Computed values

Sc4Zr2In2ON (I4/mmm)
functional: optB86b-vdW
heat of formation: -1.3 eV per atom

cubic MoAl (Fd-3m, cubic)
functional: HSE12
volume per atom: 15 Å3/atom

monoclinic ordered Ba0.5Ca0.5SnTe2 (P2/m, monoclinic)
functional: r²SCAN
heat of formation: -1.1 eV per atom

CdZn5S4Te2 (P3m1)
functional: PBEsol
remark: doubtful: the gap is so narrow that the bands may be crossed or inverted
computed minimum direct band gap: 0.143 eV

cubic Mo3Sn (Pm-3n, cubic), in the Mo3Al lattice
functional: HSE06
DOS near E_F (about ±0.2 eV): 0.414 states/eV per atom

tI16-B2CO
functional: vdW-DF2
volume per atom: 7 Å3/atom

rhombohedral ordered Mg0.2Cd0.6Hg0.2S (R3m, rhombohedral)
functional: r²SCAN
lowest optical phonon frequency at Γ (imaginary shown as negative): 22.37 1/cm
orientation-averaged phonon thermal conductivity at 300 K: 2.880 W/m·K
κ_ph(300 K) perpendicular to the c axis: 3.836 W/m·K
average lattice thermal conductivity of the isotopically pure crystal at 300 K: 2.958 W/m·K

AgSnF6 (P-1), -1.5% biaxial strain in the (001) plane
functional: PBEsol
remark: doubtful: two programs disagree under PBEsol
volume per atom: 15 Å3/atom
expt.: unstrained AgSnF6 (P-1): volume 14.73 Å³/atom (diffraction)

cubic MnSTe (F-43m, cubic)
functional: r²SCAN
theoretical density: 6.147 g/cc
⟨d_NN⟩: 2.355 Å
unit-cell parameter a: 9.752 Å
mean bond length between the Mn site and its 3 nearest neighbours: 2.176 Å

tetragonal SrLaRu2Sn2 (P4mm, tetragonal)
functional: r2SCAN+SOC
DOS near E_F (about ±0.2 eV): 0.724 states/eV per atom

trigonal ordered In0.75Al0.25P0.5Sb0.5 (P3m1, trigonal)
functional: HISS
computed minimum direct band gap: 0.462 eV
orientationally averaged effective hole mass (harmonic average): 0.171 m_0
Voigt–Reuss–Hill shear modulus: 31.92 GPa
E_Hill: 81.71 GPa
elastic stiffness c11: 104.9 GPa
elastic stiffness c12: 40.20 GPa

orthorhombic In3Al2N4Sb (Imm2, orthorhombic)
functional: r²SCAN
volume per atom: 18 Å3/atom

alpha-quartz GeO2 (P3121), -3% biaxial strain in the (0001) plane
functional: rigid-ion Morse (force field)
lowest optical phonon frequency at Γ (imaginary shown as negative): 135.6 1/cm

orthorhombic ordered AlP0.75Sb0.25 (Amm2, orthorhombic), +2% uniaxial strain parallel to [100]
functional: HSE06
computed minimum direct band gap: 1.259 eV

trigonal KCdSbCl6 (P312, trigonal), (0001) plane strained biaxially by -1%
functional: PBEsol
strain energy: 0.599 meV atom⁻¹
mean in-plane stress (negative in compression): -0.311 GPa

Cs3KAu2P2 (Pm)
functional: r²SCAN
remark: doubtful
static k value: 14

tetragonal MgLi2SnSe4 (I-4, tetragonal)
functional: PBEsol
heat of formation: -0.9 eV per atom

cubic ScCuZn2 (Fm-3m, cubic)
functional: optB86b-vdW
remark: doubtful: it includes the strain energy of another functional's geometry
heat of formation: -0.3 eV per atom

cubic NbTi2Mo (Fm-3m, cubic)
functional: HSE12s+SOC
computed energy gap: 0.0 eV

monoclinic ordered Mg0.5Zn1.5OS (C2, monoclinic)
functional: HSE06
largest normal-mode wavenumber at the simulation cell's Brillouin-zone center: 513.5 1/cm
alloy formation enthalpy from the I-42d parent compounds Zn2OS and Mg2OS: -3.011 meV atom⁻¹

LiNi7 (Fm-3m), on the lattice of PtNi7
functional: HSE06
DOS near E_F (about ±0.2 eV): 0.204 states/eV per atom
spin polarization near E_F: 7.05 %
max. atomic spin moment m_s: 1.096 Bohr magnetons

PNO2H6 (C2/m)
functional: rVV10
heat of formation: 0.4 eV per atom
expt.: PNO2H6 (Cmme): formation enthalpy -180 kcal/mol (298 K)

orthorhombic CdBeSSe (Pmn21, orthorhombic)
functional: r²SCAN
static k value: 9

tau-manganese aluminum (P4/mmm, tetragonal), under biaxial strain of -2.4% in the (110) plane, other dimensions fixed
functional: SevenNet-l3i5 (machine-learned potential)
lowest optical phonon frequency at Γ (imaginary shown as negative): 288.9 1/cm

monoclinic CaGeI4 (C2/m, monoclinic)
functional: r²SCAN
CBM effective mass: 0.39 m_0

rhombohedral CdGa4P4Se (R3m, rhombohedral), -1% uniaxial strain parallel to [0001]
functional: PBEsol
computed minimum direct band gap: 1.193 eV

monoclinic InAl2GaBAs5 (Cm, monoclinic), (001) plane strained biaxially by +2%
functional: PBEsol
lowest optical phonon frequency at Γ (imaginary shown as negative): 52.05 1/cm

PtGeS (P213)
functional: optB88-vdW
heat of formation: -0.7 eV per atom

triclinic InPS2Se2 (P1, triclinic)
functional: PET-OMAD-S (machine-learned potential)
volume per atom: 26 Å3/atom

rhombohedral ordered Cd0.6Zn0.4Te (R3m, rhombohedral)
functional: r²SCAN
orientationally averaged effective hole mass (harmonic average): 0.242 m_0

tetragonal Sc2PS (P4/mmm, tetragonal)
functional: RPA@r2SCAN
alloy formation enthalpy from the Fm-3m parent compounds ScS and ScP: -59.60 meV atom⁻¹

Zr4InO2Se (P-6m2)
functional: r²SCAN
volume per atom: 17 Å3/atom